DFT results

We ran r2SCAN on ordered PbSnSeS₀.₅Te₀.₅ (Cm) (+2% biaxial strain parallel to (001)) (remark: doubtful: the cells may differ in a second way, such as a distortion that only some of them made, so their differences needn't come from the stated change; without LO-TO splitting) and found that its top zone-centre optical mode is 172 cm-1.
We ran PBEsol on MnSbO2I (P21/m) (on the lattice of CdSbO2I) and found that its calculated E_gap is 1.65 eV.
We ran HSE06 on LiSc₂NbO₆ (R3) (+4.5% biaxial strain parallel to (0001), zero out-of-plane strain) and found that its calculated minimum vertical band gap is 5.397 eV, its energy difference ΔE with respect to the unstrained lattice is 48.32 meV per atom and its mean in-plane stress σ_∥ (positive = tensile) is 13.62 GPa.
We ran PET-OMat-S (machine-learned potential) on Ta₂NbN₃ (P-62c) and found that its K_0 is 303 GPa.
When Ca2MgTe3 (Immm) is calculated with DD-PBE0, the calculated E_gap is 2.52 eV.
We ran PET-MAD-S 1.6 (machine-learned potential) on BaRaCaSeO₆ (F-43m) and found that its Voigt–Reuss–Hill shear modulus is 81.21 GPa, its modulus of elasticity (Hill average) is 198.2 GPa, its elastic tensor component C11 is 229.3 GPa, its elastic tensor component C12 is 62.25 GPa, its elastic tensor component C44 is 79.71 GPa and its Poisson's ratio ν_H in the Hill approximation is 0.220.
When S (C2221) is calculated with rVV10, the V/N is 24.6 Å3/atom. When S (Fddd) is measured, the volume is 25.52 Å³/atom (diffraction).
We ran SevenNet-0 (machine-learned potential) on YGaV₂O₈ (I-4) (remark: without LO-TO splitting) and found that its top zone-centre optical mode is 797 cm-1.
We ran r2SCAN on B₂AsP (Cm) and found that its density is 4.189 g cm⁻³, its average nearest-neighbor distance is 1.987 Å, its cell length a is 12.26 Å, its lattice parameter b is 3.277 Å, its c lattice constant is 5.678 Å and its β (conventional cell) is 117.5 °.
We ran PET-OMat-S (machine-learned potential) on Ta₃Cu (P4/mmm) and found that its elastic tensor component C44 is 66.57 GPa, its Poisson's ratio ν_H in the Hill approximation is 0.358, its polycrystalline longitudinal sound velocity is 4.133 km s⁻¹, its isotropic aggregate V_S is 1.946 km s⁻¹ and its Debye temperature Θ_D from the average sound velocity is 255.1 K.
We ran r2SCAN on Ag₂CuAl₃ (P-3m1) (fixed Pd₂CuAl₃ cell) and found that its average DOS within approximately ±0.2 eV of the Fermi level is 0.307 states/eV per atom, its polarization-averaged intraband plasma energy is 6.448 eV, its ħω_p,ab is 6.534 eV, its unscreened plasma frequency along c is 6.271 eV, its orientation-averaged ρλ product is 11.09 10⁻¹⁶ Ω m² and its basal-plane resistivity scaling figure of merit (ρ_0λ) is 10.71 10⁻¹⁶ Ω m².
When In₂Au₃As₅ (R3m) is calculated with r2SCAN, the E_form is 0.05 eV/atom.